| compound | symmetry | theory | volume [Å^3/atom] | lab value |
|---|---|---|---|---|
| YCuSi (yttrium copper silicide) | No. 129 | LDA | 17.3 | YCuSi (P63/mmc): volume 18.49 Å³/atom (diffraction) |